Simulation summary

HSE06 hybrid DFT predicts that CdPb<sub>4</sub>SeTe<sub>4</sub> in I4/mmm has a calculated bandgap energy of 0.87 eV. PBEsol+DMFT gives Fe<sub>2</sub>MnSiGe in Pmma a calculated bandgap energy of 0.00 eV. HISS predicts that the Sc-Fe-Pd compound Sc<sub>5</sub>FePd<sub>4</sub> in P4/mmm has a calculated bandgap energy of 0.00 eV. PBE0 predicts that BiBa<sub>2</sub>O<sub>3</sub>F in P4/nmm has a calculated bandgap energy of 2.58 eV. DFT (PBEsol) gives CdLaPd2 in R-3m a calculated bandgap energy of 0.00 eV. Measurements on Y2SiO5 (C2/c) find an optical gap of 6.69 eV (8 K). r2SCANh gives X2-Y2SiO5 in C2/c a calculated bandgap energy of 6.27 eV. DFT (PBEsol) predicts that TaTi<sub>3</sub>C<sub>2</sub>N<sub>2</sub> in R-3m (+1.5% biaxial strain in the (10-10) plane) has a calculated bandgap energy of 0.00 eV. SCAN gives the Cs-Rb-Ag-Bi compound CsRbAgBi in P2<sub>1</sub>/m a calculated bandgap energy of 1.03 eV. r2SCAN meta-GGA predicts that the Mn-Pt-Co-Ni compound MnPt<sub>4</sub>CoNi<sub>3</sub> in Imm2 has a calculated bandgap energy of 0.00 eV. Measurements on unstrained LaF3 (P-3c1) find an optical gap of 10.1 eV (295 K, synchrotron VUV absorption edge). GW (G0W0 from PBEsol) gives the lanthanum fluoride LaF<sub>3</sub> in P6<sub>3</sub>/mmc (+2% uniaxial strain along [0001]) a calculated bandgap energy of 10.65 eV. HSE06 hybrid DFT gives Ti5Ir6Cu in Immm a calculated bandgap energy of 0.00 eV. r2SCAN meta-GGA predicts that AgCuHgSnTe4 in I-4 (+3% uniaxial strain along [100], other dimensions held) has a calculated bandgap energy of 0.00 eV. HSEsol predicts that C4H8N10O8 in P-1 (at 6 GPa) has a calculated bandgap energy of 3.53 eV. HSE12 predicts that the titanium selenide Ti<sub>5</sub>Se<sub>4</sub> in I4/m (at 2.5 GPa) has a calculated bandgap energy of 0.00 eV. HSE06 hybrid DFT gives the tantalum vanadium oxide Ta<sub>2</sub>VO<sub>6</sub> in P4<sub>2</sub>/mnm (remark: not the ground state) a calculated bandgap energy of 0.99 eV. optB88-vdW gives the platinum copper germanide Pt<sub>3</sub>CuGe<sub>6</sub> in R-3m (+3% uniaxial strain along [0001], other dimensions held) a calculated bandgap energy of 0.00 eV. HSE06+D3(BJ) predicts that Ta<sub>2</sub>Ti<sub>2</sub>Se<sub>7</sub>Te in Pm has a calculated bandgap energy of 0.00 eV. HSE06@PBE predicts that HfSi<sub>3</sub>O<sub>8</sub> in C2/m has a calculated bandgap energy of 5.52 eV. DFT-LDA gives the ruthenium silver fluoride RuAgF<sub>6</sub> in P-31c (at 20 GPa) (remark: doubtful: the gap is so narrow that the bands may be crossed or inverted) a calculated bandgap energy of 0.12 eV. As measured, unstrained GeSe2 (amorphous) has an optical gap of 2.24 eV (298 K, approximate). DD-r2SCANH gives GeSe<sub>2</sub> in I-42d (+1.6% biaxial strain in the (001) plane) a calculated bandgap energy of 3.01 eV. MS2 gives the yttrium gallium oxide YGaO<sub>3</sub> in P4mm (on the lattice of BiGaO3) a calculated bandgap energy of 3.23 eV. Experiment gives SiPd2 (P-62m) a band gap of 0 eV (a metal, no gap). r2SCAN meta-GGA gives SiPd<sub>2</sub> in I4/mmm a calculated bandgap energy of 0.00 eV. DFT (PBEsol) gives MnPt7 in Cmmm (-0.75% biaxial strain in the (001) plane) a calculated bandgap energy of 0.00 eV. WC gives the strontium rhodium tin phosphide SrRh<sub>6</sub>Sn<sub>3</sub>P in P-6m2 a calculated bandgap energy of 0.00 eV.